Calculated properties

## chalcopyrite ZnSnAs2 (space group I-42d), -2.4% uniaxial strain along [001], other dimensions held
PBEsol+U results
calculated band gap: 0.15 eV
lab value: unstrained ZnSnAs2 (I-42d): band gap = 0.7 eV (polycrystal, thermal gap from Arrhenius slope of high-temperature conductivity)

## Al2GaN4Sc (space group P3m1)
r2SCAN0 results
calculated band gap: 5.07 eV

## As4BeCdGe2 (space group I-4)
DSH+SOC results
calculated band gap: 0.91 eV

## Ca2Hf3O8 (space group C2/m)
HSE12 results
calculated band gap: 6.33 eV